First-principles data

W3MnB4 [No. 38] by r2SCAN -> maximum local magnetic moment 2.57 μB, Js 0.35 T, magnitude of the spin polarisation P at the Fermi energy 5 %, min(E_non-FM) − EFM 1 meV per magnetic atom
Sr2TiVO6 [P4/mbm] by r2SCAN+U -> maximum local magnetic moment 0.78 μB, Js 0.00 T, min(E_non-FM) − EFM -1 meV per magnetic atom
Mn5F12 [No. 149] by r2SCAN+U (remark: the magnetic order is undecided) -> maximum local magnetic moment 4.25 μB, Js 0.70 T, min(E_non-FM) − EFM -9 meV per magnetic atom
MnTiBr5 [No. 12] by r2SCAN+U+rVV10 -> maximum local magnetic moment 4.53 μB, Js 0.00 T, min(E_non-FM) − EFM -3 meV per magnetic atom
CrVF5 [No. 15] by r2SCAN+U+rVV10 -> maximum local magnetic moment 2.37 μB, Js 0.00 T, min(E_non-FM) − EFM -11 meV per magnetic atom [measured: saturation moment per atom = 0.123 μB]
Mn2RuO6 [No. 136] by r2SCAN+U -> maximum local magnetic moment 2.79 μB, Js 0.53 T, magnitude of the spin polarisation P at the Fermi energy 100 %
calcium ferrate(IV) (CaFeO3) [No. 204] by r2SCAN (remark: the magnetic order is undecided) -> maximum local magnetic moment 3.09 μB, Js 0.84 T, magnitude of the spin polarisation P at the Fermi energy 7 %, min(E_non-FM) − EFM 1 meV per magnetic atom [measured: CaFeO3 (Pnma): ordered moment = 3.5 μB (for Fe, the larger of two Fe moments, in a spiral model, at 15 K, by neutron diffraction, on a powder)]
Sr2Co2O5 [No. 63] by r2SCAN+U -> maximum local magnetic moment 2.74 μB, Js 0.00 T, min(E_non-FM) − EFM -262 meV per magnetic atom [measured: SrCoO2.5 (Ima2): ordered moment = 3.12 μB (for Co, give or take 0.13, the larger of two, on the octahedral site, at 10 K, by neutron diffraction, on a powder)]
BaOsO3 [No. 221] by r2SCAN -> maximum local magnetic moment 0.85 μB, Js 0.00 T, magnitude of the spin polarisation P at the Fermi energy 0.0 %, min(E_non-FM) − EFM -7 meV per magnetic atom
Mn3ReO6 [No. 14] by r2SCAN+rVV10 -> maximum local magnetic moment 4.02 μB, Js 0.10 T, magnitude of the spin polarisation P at the Fermi energy 53 %, min(E_non-FM) − EFM -58 meV per magnetic atom [measured: ordered moment = 4.5 μB (for Mn, the largest, on the perovskite's A sites, at 10 K, by neutron diffraction, on a powder)]
Fe8B12O29 [No. 215] by r2SCAN+U -> maximum local magnetic moment 3.90 μB, Js 0.00 T, min(E_non-FM) − EFM -21.6 meV per magnetic atom
Mn4ON2 [No. 137] by r2SCAN -> maximum local magnetic moment 3.81 μB, Js 0.00 T, min(E_non-FM) − EFM -450 meV per magnetic atom